Computed values

| Formula | Space group | Method | Remark | Volume [Å³ per atom] | experiment |
|---|---|---|---|---|---|
| monoclinic niobium sulfide (NbS2) | Cm | rev-vdW-DF2 | - | 19.4 | - |
| trigonal NaKTeO3 | P3 | DFT (r2SCAN) | - | 17.7 | - |
| trigonal cesium lithium gallium fluoride (Cs2LiGaF6) | P-3m1 | PET-MAD-S 1.6 (machine-learned potential) | - | 16.9 | volume = 17.20 Å³/atom (diffraction) |
| hexagonal ordered Sr0.5Ca0.5O | P-6m2 | DFT-PBEsol | - | 15.1 | - |
| tetragonal Ti4PbCaBa2O12 | I4/mmm | DFT-PBEsol | - | 12.2 | - |
| cubic perovskite TiBaO3 | - | AM05 | - | 12.7 | volume = 12.86 Å³/atom (diffraction) |
| rhombohedral SbI3 | - | PBE+D3(BJ) | - | 40.3 | volume = 42.20 Å³/atom (diffraction) |
| orthorhombic silver gold telluride (AgAuTe) | Cmcm | PET-OMat-S (machine-learned potential) | doubtful: it relaxed to a cell whose proportions differ from the given one's by over 8% | 28.1 | - |
| triclinic ordered HfSnS2.5SeTe0.5 | P1 | DFT-PBE | - | 26.4 | - |
| germanane (GeH) | P-3m1 | rev-vdW-DF2 | - | 17.7 | - |
| monoclinic hafnium tin sulfide (HfSn2S6) | C2/m | PBE+D3(BJ) | - | 22.4 | - |
| low-temperature Sn2Ni3 | - | MACE-MPA-0 (machine-learned potential) | - | 15.3 | - |